Simulation summary

* hexagonal Al3IrSi2Th3 in P-62m: DFT (r2SCAN) net spin moment 0.00 μ_B/atom
* trigonal Ba2Br6Ge in P31m: r2SCAN+rVV10 theoretical band-gap energy 3.38 eV
* rock-salt NTi in Fm-3m: DFT (PBEsol) phonon contribution to the resistivity at room temperature along the best-conducting axis 13.86 μΩ·cm, ratio of the resistivity along the least conductive direction to that along the most conductive 1.00, resistivity due to phonon scattering at 77 K, calculated with Ziman's formula 0.85 μΩ·cm, phonon-limited temperature coefficient of resistivity α (300 K) 0.446 % per K, Drude scattering time τ at room temperature 5.6 fs, plasma frequency (PBEsol) 7.92 eV [experiment: plasma energy 7 eV]
* monoclinic RbSc5Te8 in C2/m: r2SCAN+rVV10 formation enthalpy -1.47 eV per atom
* orthorhombic CsO4RbSe in Cmcm: DFT (r2SCAN) highest Γ-point phonon frequency without LO–TO splitting 885 1/cm, strongest IR peak wavenumber 861 1/cm, relative contribution of the strongest band to the total infrared intensity 23 %, integrated intensity of the strongest infrared band 483 km/mol per formula unit, total IR intensity per unit volume 13.64 km/mol per Å³
* orthorhombic O4PY in Cmcm: DFT (r2SCAN) formation enthalpy -3.20 eV per atom
* tetragonal BiCaI in P4/nmm: DFT (r2SCAN) width of the transparency window above the lowest plasmon 0.00 eV, bandwidth of hyperbolic dispersion 2.03 eV, CIELAB chroma 31, L* colour parameter 73, color coordinate a* 13, b* 28
* K2CdSiS4 in I-4: DFT (r2SCAN) theoretical band-gap energy 3.24 eV
* hexagonal B2Pt3Tl in P6/mmm: DFT (PBEsol) net spin moment 0.00 μ_B/atom
* orthorhombic AsCsHg in Cmcm: DFT (r2SCAN) (remark: without LO-TO splitting) highest phonon wavenumber at q = 0 (without LO–TO splitting) 228 1/cm
* rhombohedral As2Au3KRb2 in R-3m: r2SCAN+rVV10 ρ 6.86 g/cm³, energy relative to the most stable decomposition products 27 meV atom⁻¹, cohesive energy (E_coh) 3.04 eV per atom
* trigonal O3P2S2 in P321: r2SCAN+rVV10 formation enthalpy -1.34 eV per atom
* orthorhombic BaPtSr in Pnma, no spin: DFT (r2SCAN) cell volume per atom 38.1 Å³ per atom
* tetragonal Cu3InS4 in P-4m2: DFT (PBEsol) formation enthalpy -0.35 eV per atom
* rhombohedral As2Cu4Sr in R-3m: DFT (r2SCAN) solar absorption efficiency of a flat surface 56 %, localised surface plasmon Q factor (−ε1/ε2) for 555 nm light 0.00, reflectance R at λ = 555 nm 49 %, visible light transmittance of a film 10 nm thick 25 %, ΔR between polarizations at 555 nm 3 points, ratio of the two largest principal plasma energies (smaller/larger) 1
* triclinic F5HLiP in P1: DFT (r2SCAN) ρ 2.57 g/cm³, energy relative to the most stable decomposition products 29 meV atom⁻¹, cohesive energy (E_coh) 3.97 eV per atom
* monoclinic HfS5SeZr in Pm: r2SCAN+rVV10 cell volume per atom 21.2 Å³ per atom
* NaLiCaCl4 in Imma, temperature: 300: Boltzmann equation in PET-MAD, on a structure that the potential relaxed and DFT didn't MLIP-BTE ⟨κ_lat⟩ at room temperature 2.32 W m-1 K-1, lattice thermal conductivity along the most conductive direction at room temperature from the Boltzmann transport equation with a machine-learned potential 2.81 W m-1 K-1, MLIP-BTE phonon thermal conductivity at room temperature, minimised over all directions 2.02 W m-1 K-1, anisotropy factor κ_lat(max)/κ_lat(min) at room temperature from the BTE with MLIP force constants 1.39, MLIP-BTE average κ_lat at room temperature with no isotope scattering 2.35 W m-1 K-1, MLIP-BTE average phonon linewidth normalized by frequency at room temperature 3.4 %
* hexagonal Hf3SbTe3 in P63/m: DFT (PBEsol) smallest principal plasma frequency 1.53 eV, highest Drude plasma frequency along any direction 2.34 eV, √⟨v_F²⟩ 2.71 10⁵ m/s, resistivity–mean free path product 42.0 10⁻¹⁶ Ω m², resistivity–mean free path product along the most favorable axis 24.9 10⁻¹⁶ Ω m², worst-axis ρλ product 64.2 10⁻¹⁶ Ω m²
* SrPb3GeSe5 in R3m, start: r²SCAN: G0W0 from r2SCAN minimum direct gap from r²SCAN-based G₀W₀ 1.13 eV, direct QP gap minus fundamental QP gap (G_0W_0 from r2SCAN) 0.00 eV
* YPSe in P4/nmm: DFT (r2SCAN) cell volume per atom 21.0 Å³ per atom
* V2O5 in Pna21: DFT (r2SCAN) (remark: without LO-TO splitting) highest phonon wavenumber at q = 0 (without LO–TO splitting) 1046 1/cm [experiment: V2O5 (Pmmn): highest zone-centre phonon 992 cm⁻¹ (Raman spectroscopy)]
* rhombohedral Mg2P2Se6 in R-3: r2SCAN+rVV10 with independent particles and HSE06's gap, at 589 nm birefringence at 589 nm (if below the direct band gap) 0.414, refractive index n at 589 nm (below the direct band gap) 2.68
* MgAl2Te4 in Fd-3m: G0W0 from r2SCAN (with r2SCAN's spin-orbit coupling added) theoretical lowest direct energy gap at the G0W0 level including spin–orbit interaction 1.50 eV, smallest vertical gap minus band gap by single-shot GW including spin-orbit effects 0.03 eV